Compound	Space group	Functional	Computed band gap [eV]	observed
Li2ZnSnSe4	Pc	HSE06	2.58	band gap 2.0 eV (powder, diffuse reflectance)
SrCoRuO5	C2/c	HSE06	1.61	-